First-principles data

compound  space group  system  functional  remark  result  lab value
orthorhombic Ni4Al  Imma  -  HSE06  -  calculated energy gap 0.00 eV  -
monoclinic BaGaF5  C2/c  -  r²SCAN  -  atomic volume 17.4 Å³/atom  BaGaF5 (P212121): volume = 14.02 Å³/atom (diffraction)
tetragonal Co2PdAl3  P4/mmm  (110) slab, 4.0 Å film  GAM  -  mean density of states in a window of roughly ±0.2 eV centred on EF 0.870 states/eV per atom; spin polarisation in the vicinity of the Fermi level -50.16 %; highest spin moment of any atom 1.232 μB  -
Ge2C  I-4m2  -  GGA-PBEsol  -  formation enthalpy 0.54 eV/atom  -
monoclinic WSi5C6  P2  substitutional boron impurity at the carbon site (B_C) (next to 3 Si and 1 W), 1 in 12  r2SCAN+SOC  doubtful: it includes the strain energy of another functional's geometry  energy of substitution 0.22 eV  -
hexagonal MgCuAs  P63mc  (10-10) slab, 10.6 Å film  r²SCAN  -  nearest-neighbor distance averaged over all atoms 2.484 Å; film thickness t from the outermost nuclear positions 9.577 Å; minimum interatomic distance 2.317 Å  -
Ru7Rh5  P3m1  Fe substituting for Rh (site 4 of 5), 6.67% Fe  HSE06  doubtful: the cells may be in different spin or electronic states, so their differences needn't come from the stated change  mean density of states in a window of roughly ±0.4 eV centred on EF 0.736 states/eV per atom; spin polarisation in the vicinity of the Fermi level 0.61 %; total spin moment ms of the cell 0.229 μB  -
monoclinic Zr2MoO6  C2/m  -  vdW-DF-C09  -  highest spin moment of any atom 1.557 μB  -
orthorhombic Zr4N4AtI3  Fmm2  -  rev-vdW-DF2  -  mixing energy relative to ZrNAt and ZrNI in the Pmmn structure -0.051 meV per atom  -
CsHg2GaSe4  -  (001) slab, about 9 Å thick (on the ordered crystal's own axes)  HSE06  -  calculated energy gap 2.63 eV  -
orthorhombic barium zincate  Pna21  (100) slab, 6.3 Å film  GAM  -  calculated lowest direct band-gap energy E_dir 1.966 eV  -
monoclinic In2Ga2TeSe2S  Pm  -  r²SCAN  doubtful: it includes the strain energy of another functional's geometry  mixing energy relative to In4TeSe2S and Ga4TeSe2S in the Pm structure 21.51 meV per atom  -